| crystal | space group | system | functional | remark | result | experiment |
|---|---|---|---|---|---|---|
| Nb5Sn | Cmmm | - | PBEsol | - | bulk modulus B_0 175 GPa | - |
| CsCl-type VRu | - | - | r2SCAN | - | volume per atom 13 A^3/atom | volume 13.50 Å³/atom (diffraction) |
| Zr-In-Sn compound ZrInSn | Cmcm, #63 | - | PET-MAD-S 1.6 (machine-learned potential) | - | bulk modulus B_0 82 GPa | - |
| cubic vanadium nitride | - | - | rSCAN | - | DOS near E_F (about ±0.2 eV) 0.806 states/eV per atom; Fermi-surface average of v_F 4.472 10⁵ m/s | - |
| SeOI₂ | P2₁/m, #11 | in the SOI₂ lattice | HSE06+D3(BJ) | - | calculated E_gap 1.8 eV | - |
| MgSnAs₂O₈ | C2/m, #12 | - | HSE06 | - | calculated smallest direct gap 3.709 eV | - |
| lithium calcium silver arsenide (Li₂CaAg₂As₂) | R3̄m, #166 | [0001] axis strained by +1.5%, remaining dimensions unchanged | LAK | - | DOS near E_F (about ±0.2 eV) 0.053 states/eV per atom | - |
| A15 V3Pd | Pm-3n | - | PET-OMat-S (machine-learned potential) | - | volume per atom 14 A^3/atom | volume 14.07 Å³/atom (diffraction) |
| rutile germanium dioxide | - | - | PBEsol | - | calculated smallest direct gap 1.560 eV | optical gap 5.35 eV (rutile, direct-allowed transition) |
| C₂H₅N₃O₃ | Cc, #9 | - | HSE06+D3 | - | volume per atom 8 A^3/atom | volume 8.42 Å³/atom (77 K, diffraction) |
| zinc cadmium tin oxide (ZnCd₂Sn₃O₆) | P4mm, #99 | - | LDA | doubtful: it includes the strain energy of another functional's geometry | enthalpy of formation -1.1 eV per atom | - |
| In₂GeO | I4̄2d, #122 | - | PBEsol | - | enthalpy of formation -0.5 eV per atom | - |
| sodium copper tin chloride (Na₂CuSnCl₆) | R3, #146 | external pressure of 0.5 GPa | r2SCAN | - | a-axis lattice constant 6.720 Å; c-axis length 17.97 Å; theoretical density 3.125 g cm⁻³; ⟨d_NN⟩ 2.547 Å; shortest Cu–neighbor distance in the first coordination shell 2.448 Å; maximum distance from Cu to its first-shell neighbors 2.505 Å | - |
| Nb-W compound NbW₆ | C2/m, #12 | - | GFN1-xTB (tight binding) | - | Voigt–Reuss–Hill shear modulus 142.5 GPa; modulus of elasticity (Hill average) 368.1 GPa; Poisson's ratio ν_H in the Hill approximation 0.292; isotropic aggregate V_P 5.355 km s⁻¹; polycrystalline shear wave velocity 2.902 km s⁻¹; θ_D^el 376.6 K | - |
| indium zinc oxide (In₂Zn₂O₅) | P3̄m1, #164 | in the Sc₂Zn₂O₅ lattice | evGW0@r²SCAN | - | calculated E_gap 2.7 eV | In2Zn2O5 (phase not stated): band gap 2.9 eV (3.6e+20 carriers per cm³) |
| cobalt hexafluorozirconate (CoZrF₆) | I4/m, #87 | - | PBEsol | - | volume per atom 16 A^3/atom | CoZrF6 (R-3): volume 15.07 Å³/atom (diffraction) |
| ordered Pb₂SnS₁.₅Te₁.₅ | P3m1, #156 | - | r2SCAN | - | enthalpy of formation -0.5 eV per atom | - |
| Ba₂SrY₃Ag₃Sn₃ | Imm2, #44 | - | SevenNet-0 (machine-learned potential) | - | lowest zone-center optical phonon frequency (negative if imaginary) 25.00 cm⁻¹ | - |
| YCoGe | P63/mmc | on the lattice of UCoGe | PBEsol+SOC | - | net magnetic moment μ 0.0 μ_B/atom | - |
| Ti3Sn5 | Pmmm | - | PBEsol | - | enthalpy of formation -0.2 eV per atom | - |
| ordered In₄PbAs₀.₅P₁.₅ | Pm, #6 | - | HSE06 | - | volume per atom 25 A^3/atom | - |
| yttrium iridium hydride (YIrH₆) | R3̄m, #166 | - | PET-OMat-S (machine-learned potential) | - | bulk modulus B_0 74 GPa | - |
| Nb-In compound Nb₁₅In | Pm3̄m, #221 | sheared by +1.5% between the [001] and [110] axes | PET-OMat-S (machine-learned potential) | - | E_strained − E_unstrained 0.080 meV/atom; shear component of the stress tensor 0.126 GPa | - |
| molybdenum platinum boride (Mo₃PtB₄) | Pmmm, #47 | - | PET-OMat-S (machine-learned potential) | - | lowest zone-center optical phonon frequency (negative if imaginary) 88.61 cm⁻¹ | - |